Simulation summary

- ZrC, (001)-oriented slab, ca. 9 Å thick, outermost zirconium exchanged for hafnium: RPBE calculated energy band gap 0.00 eV
- Ag2Na2OTe (space group Cmm2), (100) surface, 16.3 Å film: DFT-PBE calculated energy band gap 1.58 eV
- tetradymite-type Sb2SeTe2 (space group R-3m), sheet, 1 layer: DFT-HSE06 calculated energy band gap 0.99 eV [experimental value: bulk Sb2SeTe2 (R-3m): band gap = 0.34 eV (296 K, optical transmission)]
- ordered Zr0.2Ti0.8N (space group C2/m): BLYP calculated energy band gap 0.00 eV